| crystal | space group | case | method | remark | result | measured |
|---|---|---|---|---|---|---|
| VCr2AlO6 | R3 | - | r²SCAN | not the ground state; doubtful | theoretical maximum gap around the Fermi energy 0.947 eV | - |
| trigonal GaAl2N3 (gallium aluminum nitride) | P3m1 | substitutional In impurity at the Ga site (site 2 of 2), 1 in 8 | GGA-PBE | - | theoretical maximum gap around the Fermi energy 2.527 eV; theoretical electronic gap between occupied and empty levels 2.527 eV | GaAl2N3 (alloy, P63mc): band gap = 4.87 eV (film, optical transmittance and reflectance) |
| bct C | I4/mmm | neutral F interstitial, 32-atom cell | HSE | doubtful: the moment doesn't fit the electron count, so bands are partly filled on this k-mesh | theoretical maximum gap around the Fermi energy 2.548 eV; theoretical electronic gap between occupied and empty levels 0.000 eV; total spin magnetic moment of the cell 0.750 μ_B; maximum atom-resolved spin moment 0.124 μ_B | undoped C (phase not stated): band gap = 5.4 eV |
| orthorhombic W3MoO12 (tungsten molybdenum oxide) | Amm2 | - | GGA-PBEsol | - | theoretical maximum gap around the Fermi energy 0.364 eV; theoretical electronic gap between occupied and empty levels 0.364 eV | - |
| Ba2ZrTiO6 | Fm-3m | neutral Ba vacancy, 40-atom cell | r²SCAN | doubtful: the moment doesn't fit the electron count, so bands are partly filled on this k-mesh | theoretical maximum gap around the Fermi energy 2.931 eV; theoretical electronic gap between occupied and empty levels 0.000 eV | undoped Ba2ZrTiO6 (alloy, Pm-3m): band gap = 3.3 eV (diffuse reflectance) |
| tetragonal Hf3TiO8 (hafnium titanium oxide) | I-42m | neutral Ti-on-Hf antisite defect (8-fold site), 24-atom cell | HSE03 | - | theoretical maximum gap around the Fermi energy 3.707 eV; theoretical electronic gap between occupied and empty levels 3.707 eV | - |
| Al4SeS3 | P3m1 | - | HSE | - | theoretical maximum gap around the Fermi energy 2.030 eV; theoretical electronic gap between occupied and empty levels 2.030 eV | - |
| beta-silicon nitride | - | - | DFT-LDA | - | theoretical maximum gap around the Fermi energy 4.203 eV; theoretical electronic gap between occupied and empty levels 4.203 eV | Si3N4 (amorphous): band gap = 5.0 eV (approximate value) |